DFT-PBEsol run on ZnPbP₂ (I4̄2d) finished: formation energy from the elements = 0.03 eV atom⁻¹
PET-MAD-S 1.6 (machine-learned potential) run on Ta2ZrSi2C5 (P3m1), on the lattice of Ta2TiSi2C5 (remark: without LO-TO splitting) finished: highest-frequency Γ mode without LO–TO splitting = 865 cm⁻¹
DFT (r2SCAN) run on Pb₂Sn₂SSe₃ (Pmm2), uniaxial strain ∥ [010]: -1.5% finished: longest Se–X distance (X = first-shell neighbor) = 3.229 Å, strain averaged over the two transverse directions = 0.141 %
PET-OMat-S (machine-learned potential) run on Ca₂LaLu (P4mm) finished: average volume per atom = 37.4 Å³ per atom
DD-RSH-CAM+SOC run on Rb₂NaLi₃H₆ (C2) finished: calculated electronic band gap = 5.12 eV
PET-OMat-S (machine-learned potential) run on CaLa2Ir (R3m) finished: C44 = 8.78 GPa, isotropic Poisson ratio (VRH) = 0.309, longitudinal sound velocity vl (polycrystalline) = 2.570 km s⁻¹, shear sound speed (polycrystalline) = 1.351 km s⁻¹, Debye temperature ΘD from the average sound velocity = 134.4 K
AM05 run on Pb₃SiO₆ (R3̄) finished: lowest q = 0 optical phonon frequency ν_opt (minus sign if imaginary) = 83.20 cm⁻¹
SG4 run on MgScCu2 (P63/mmc) finished: formation energy from the elements = -0.16 eV atom⁻¹
SevenNet-l3i5 (machine-learned potential) run on Ag₂RuBr₆ (Fm3̄m), lattice fixed to that of K₂RuBr₆ (remark: without LO-TO splitting) finished: highest-frequency Γ mode without LO–TO splitting = 227 cm⁻¹
DFT (r2SCAN) run on In₂TlAl₂Sb₅ (Imm2), under 3 GPa (remark: without LO-TO splitting) finished: highest-frequency Γ mode without LO–TO splitting = 330 cm⁻¹
DFT (r2SCAN) run on ordered GaP₀.₄As₀.₆ (R3m) finished: formation energy from the elements = -0.48 eV atom⁻¹
MACE-MPA-0 (machine-learned potential) run on LaYBi₂ (R3̄m), (101̄0)-plane biaxial strain: +1%, cell clamped out of plane finished: strain energy Es = 2.451 meV per atom, half-trace of the in-plane stress tensor (compression negative) = 1.118 GPa
SCAN run on LiAgSe (Cmme) finished: formation energy from the elements = -0.74 eV atom⁻¹
MACE-MPA-0 (machine-learned potential) run on PbGe₇ (P4̄m2) finished: average volume per atom = 25.4 Å³ per atom
optB88-vdW run on InGa₆P₇ (R3m) finished: calculated smallest direct gap = 0.771 eV
r2SCAN+SOC run on AgInSn2 (P4/mmm), +6.75% shear strain between [100] and [001] finished: density of states within about 0.2 eV of the Fermi energy = 0.379 states/eV per atom, mean carrier speed at the Fermi energy = 9.532 10⁵ m/s, tangential stress = 0.516 GPa
HSE06+D3 run on Ar (Pm3̄n), under 6 GPa (remark: without LO-TO splitting) finished: highest-frequency Γ mode without LO–TO splitting = 243 cm⁻¹
DFT (r2SCAN) run on RhIr2 (P-3m1) finished: density of states within about 0.2 eV of the Fermi energy = 0.955 states/eV per atom, mean carrier speed at the Fermi energy = 6.464 10⁵ m/s, free-carrier plasma energy averaged over all directions = 9.616 eV, basal-plane Drude plasma energy ħω_p = 9.829 eV, c-axis unscreened plasma energy = 9.172 eV, directionally averaged resistivity–mean free path product = 4.093 10⁻¹⁶ Ω m²
DFT-PBEsol run on β-ZnMoO₄, +3% axial strain along [001] at fixed cross-section (remark: without LO-TO splitting) finished: highest-frequency Γ mode without LO–TO splitting = 845 cm⁻¹; vs experiment: unstrained ZnMoO4 (P2/c): highest zone-centre phonon 878 cm⁻¹ (powder, FT-Raman)
hybrid DFT (HSE06) run on KRbLaYTe₄ (P2/m), -1.6% biaxial strain parallel to (001) finished: a-axis length = 7.858 Å, unit-cell edge length b = 4.537 Å, c = 8.888 Å, density = 4.731 g/cm^3, average nearest-neighbor distance = 3.247 Å, shortest La–neighbor distance in the first coordination shell = 3.199 Å
PET-MAD-S 1.6 (machine-learned potential) run on hcp Cd (remark: doubtful: it relaxed to a cell whose proportions differ from the given one's by over 8%) finished: average volume per atom = 22.3 Å³ per atom; vs experiment: volume 21.59 Å³/atom (diffraction)
DFT (r2SCAN) run on CuAu-type NbIr, uniaxial strain ∥ [100]: -1% finished: c = 3.884 Å, density = 15.01 g/cm^3, average nearest-neighbor distance = 2.798 Å, shortest Ir–neighbor distance in the first coordination shell = 2.798 Å, longest Ir–X distance (X = first-shell neighbor) = 2.867 Å, strain averaged over the two transverse directions = 0.258 %; vs experiment: unstrained NbIr (L1_0, P4/mmm): density 15.2 g/cm³; unstrained NbIr (P4/mmm): a = 2.85, c = 3.861 Å (diffraction)
DFT (r2SCAN) run on Hf₄PtPd (P4/mmm), uniaxial strain ∥ [001]: +1.2% finished: average volume per atom = 19.3 Å³ per atom
DFT-PBEsol run on phi-AgIn₂ finished: bulk resistivity at room temperature = 10.2 μΩ·cm
DFT (r2SCAN) run on ordered Ba₀.₈₇₅Ca₀.₁₂₅O (P6̄m2) finished: density = 5.943 g/cm^3, average nearest-neighbor distance = 2.659 Å, a-axis length = 7.475 Å, c = 6.521 Å, average nearest-neighbor distance around Ba (CN = 6) = 2.720 Å, average nearest-neighbor distance around Ca (CN = 6) = 2.605 Å
DFT (r2SCAN) run on FrRbKNaOBr₂ (Imm2) finished: effective mass of electrons = 0.35 m₀
DFT (r2SCAN) run on HfIrRhNi (Pmmm) finished: average volume per atom = 14.4 Å³ per atom
DFT-PBEsol run on ScGaIn₂S₆ (Pm) finished: calculated smallest direct gap = 1.433 eV
PET-OMAD-S (machine-learned potential) run on SnGeSi (P-3m1), +4.5% biaxial strain in the (0001) plane finished: strain energy Es = 35.34 meV per atom, half-trace of the in-plane stress tensor (compression negative) = 4.629 GPa
hybrid DFT (HSE06) run on Hf2PdAu (Fm-3m) (remark: without LO-TO splitting) finished: highest-frequency Γ mode without LO–TO splitting = 121 cm⁻¹
vdW-DF3-opt2 run on CsRbInGaO4 (I-4), at 6 GPa finished: calculated electronic band gap = 2.52 eV
AM05 run on Ba2ZrSnO6 (Fm-3m), at 1.5 GPa finished: average volume per atom = 14.2 Å³ per atom